We ran GFN1-xTB (tight binding) on GaP [R-3m] (+2% biaxial strain in the (11-20) plane, other dimensions held) and found that its strain energy is 8.874 meV/atom and its average in-plane stress (σxx + σyy)/2 (tensile > 0) is 2.851 GPa. In the lab, WSSe (P3m1) shows a highest zone-centre phonon of 422 cm⁻¹ (film, 1 layer, 10 K, Raman). When WSSe [P-6m2] (-1% biaxial strain in the (0001) plane) is calculated with PBE+D3(BJ) (remark: without LO-TO splitting), the maximum zone-center phonon frequency (no LO-TO splitting) is 429 cm-1. When Sr2InMnO5F [Pmmm] is calculated with PBEsol (remark: not the ground state), the formation enthalpy is -2.30 eV atom⁻¹. We ran LDA on CuCo5 [P-62m] and found that its electronic DOS in a window of about ±0.2 eV centered on the Fermi energy is 0.816 states/eV per atom, its spin polarization around the Fermi energy is -59.16 % and its highest spin moment of any atom is 1.537 μB. Experiment gives GaTe0.5Se0.5 (alloy, monoclinic, C2/m) a band gap of 1.8 eV (nanostructure, photoluminescence). When Ga2TeSe [P-6m2] (pressurized to 4 GPa) is calculated with PBEsol+D3, the calculated direct gap Eg,dir is 0.365 eV. Measurements on IrO2 (P42/mnm) find a highest zone-centre phonon of 752 cm⁻¹ (rutile, Raman scattering). We ran optB88-vdW on rutile IrO2 (remark: without LO-TO splitting) and found that its maximum zone-center phonon frequency (no LO-TO splitting) is 737 cm-1. When an isolated sheet of GaInTe2 is calculated with PET-MAD-S 1.6 (machine-learned potential), the average two-dimensional elastic modulus E2D is 48.88 N/m. We ran PBE on Ti2CaBaO6 [Amm2] and found that its calculated energy band gap is 2.12 eV. When Al4InN5 [R3m] is calculated with AM05 (remark: doubtful: it includes the strain energy of another functional's geometry), the formation enthalpy is -0.98 eV atom⁻¹. When Al2RhPt [P4/mmm] (pressurized to 12 GPa) is calculated with PET-OMat-S (machine-learned potential), the average volume per atom is 13.4 Å3/atom. Experimentally, CdBa2B6O12 (R-3) has a band gap of 4.59 eV (powder, UV-vis-NIR diffuse reflectance). We ran rSCAN on CdBa2B6O12 [R-3] and found that its calculated energy band gap is 4.84 eV. When Mg5Co9P7 [P-6] (+2% uniaxial strain along [0001]) is calculated with PBE, the electronic DOS in a window of about ±0.4 eV centered on the Fermi energy is 0.686 states/eV per atom, the strain energy is 2.465 meV/atom and the uniaxial stress (+ tensile, − compressive) is 2.827 GPa.